DFT (PBEsol) gives a neutral aluminum-site vacancy in wurtzite aluminum nitride (supercell of 36 atoms) a largest on-site spin moment of 0.414 Bohr magnetons. DFT (PBEsol) predicts that the ramsdellite manganese dioxide (001) surface [Pnma, #62] (t_film = 4.6 Å) (remark: not the ground state) has an ionization potential (IP) of 6.42 eV. DFT (PBEsol) predicts that an indium substitutional on zinc in zinc aluminate [Cmcm, #63] (1 of 6 replaced) has an a-axis length of 2.815 angstrom, a lattice parameter b of 9.289 angstrom, a lattice constant c of 9.581 angstrom, a mean dopant–neighbour distance over the 6 closest atoms of 2.255 angstrom and a relative change in mean atomic volume of 2.961 %. HSEsol gives SnGeSb4Te8 [C2/m] (remark: doubtful: the step to a band edge, which was taken from another method's bands, may not hold here) a theoretical smallest valence-to-conduction band gap at the same k-point of 0.285 eV. DFT (PBEsol) gives Pt3In2 [P63/mmc] a theoretical energy gap of 0.00 eV. Measurements on it find a band gap of 0 eV (a metal, no gap). PET-MAD-S 1.6 (machine-learned potential) gives a neutral titanium antisite on the tantalum site in TaTi3Si2Ge2 [Pmmm, #47] (32-atom supercell, referenced to the pure elements) an energy of formation of -0.86 eV. HSE06@PBE gives chalcopyrite magnesium germanium phosphide a theoretical energy gap of 2.05 eV. Measurements on MgGeP2 (sphalerite, F-43m) find a band gap of 2.0 eV. DFT (PBE) predicts that a neutral Al interstitial in AgCd2AlTe4 [Pmm2] (32-atom cell) has a density of states N(E) averaged over approximately EF ± 0.4 eV of 0.111 states/eV per atom. DFT (PBE) predicts that the Mg2ZnO3 (010) surface [Immm, #71] (t_film = 4.3 Å) has an electron affinity χ of 2.80 eV. WC gives the (010) surface of VWGe2Si2 [Cmmm] (12.0 Å film) (remark: doubtful: it includes the strain energy of another functional's geometry) an E_surf of 1.94 J/m^2. DFT (PBEsol) gives the (010) surface of Mn2GaB [Pmn21] (6.5 Å film) a work function Φ of 4.51 eV. PBE0@PBE gives the thortveitite-type cadmium pyroarsenate (110) surface (t_film = 5.6 Å) a theoretical smallest valence-to-conduction band gap at the same k-point of 4.596 eV. DFT (PBEsol) gives the HfTaNb2N4 (11-20) surface [P3m1, #156] (t_film = 6.0 Å) a work function Φ of 3.57 eV. r2SCAN+D3(BJ) predicts that a 2D sheet of MoSSe [P3m1, #156] (1 layer thick) (remark: doubtful) has an ionization potential (IP) of 5.47 eV. LAK predicts that the SnGeO4 (010) surface [Cmmm, #65] (t_film = 9.8 Å) has an ionization potential (IP) of 7.50 eV. HSE06 hybrid DFT gives ZrSn2GeO8 [Pm, #6] (remark: doubtful: it includes the strain energy of another functional's geometry) a mixing enthalpy with respect to P2/m Sn3GeO8 and P2/m Zr3GeO8 of 4.351 meV per atom. LAK gives AlIn2P2As [Cm] (remark: doubtful: it includes the strain energy of another functional's geometry) a mixing enthalpy with respect to Cm In3P2As and Cm Al3P2As of 17.60 meV per atom. DFT-LDA gives the beta-LiAg (110) surface [Pm-3m, #221] (t_film = 8.9 Å) (remark: doubtful: it includes the strain energy of another functional's geometry) an E_surf of 0.81 J/m^2. DFT (PBE) gives C substituting for B in Zr2FeB2 [P4/mbm] (12.5% C) an a-axis length of 6.036 angstrom, a lattice constant c of 3.444 angstrom, an average distance from the dopant site to its nearest neighbor of 1.719 angstrom and a relative change in mean atomic volume of -1.211 %. SevenNet-l3i5 (machine-learned potential) predicts that a neutral Ge vacancy (site 1 of 10) in Ge13Si3 [Cm] (32-atom cell, Ge-rich) has an energy of formation of 1.73 eV. DFT (PBE) gives HfTi2N3 [I4/mmm, #139] a V/N of 10.4 Å3/atom. DFT (PBEsol) gives the (11-20) surface of CdZn4Te5 [R3m] (8.7 Å film) an E_surf of 0.30 J/m^2. DFT (PBEsol) gives the Cu2InAlO4 (11-20) surface [P-3m1, #164] (t_film = 7.7 Å) a ⟨dNN⟩ of 1.873 angstrom, a height difference between the highest and lowest nuclei in the film of 6.631 angstrom and a closest atom–atom distance of 1.791 angstrom. PET-MAD-S 1.6 (machine-learned potential) predicts that Si substituting for Al (site 3 of 4) in Ti2WAl9 [P4/mmm] (1 in 18) has an energy of substitution of 0.38 eV.